Calculated properties

DFT-r2SCAN gives B3O4F (Ama2) an average volume per atom of 7.5 Å^3/atom. DFT-r2SCAN gives ZrWCo4Ga2 (P4/mmm, No. 123) an average volume per atom of 13.2 Å^3/atom. r2SCAN+rVV10 predicts that LiMgPS4 (I-4) has an average volume per atom of 22.4 Å^3/atom. As measured, Sr2Si (Pnma) has a volume of 33.35 Å³/atom (diffraction). r2SCAN+rVV10 predicts that orthorhombic Sr2Si has an average volume per atom of 32.9 Å^3/atom.